Nb3Au (space group Pm-3n), (110)-plane biaxial strain: +0.5%; hybrid DFT (HSE06); computed band gap 0.00 eV; vs expt.: unstrained Nb3Au (Pm-3n): band gap = 0 eV (a metal, no gap)
SrBaTi2N4 (space group P4mm); rSCAN; computed band gap 1.09 eV
MnCuZn6 (space group P4/mmm), (001)-plane biaxial strain: -2%; hybrid DFT (HSE06); computed band gap 0.00 eV
PbSnTeSe (space group P21/m); rVV10; computed band gap 0.22 eV